Simulation summary

Crystal  Symmetry  Functional  Shear modulus [GPa]  Young's modulus [GPa]  experiment
SrIr$_2$BeB  Fdd2  PBEsol  51  136  -
gallium(III) selenide (Ga$_2$Se$_3$)  P6$_1$  r²SCAN  23  56  Ga2Se3 (F-43m): Young's modulus 60.5 GPa (Berkovich nanoindentation)
ThHf$_2$ZrN$_4$  R-3m  r²SCAN  163  398  -
NbSb$_2$O$_5$Cl  P-1  r²SCAN+D4  34  80  -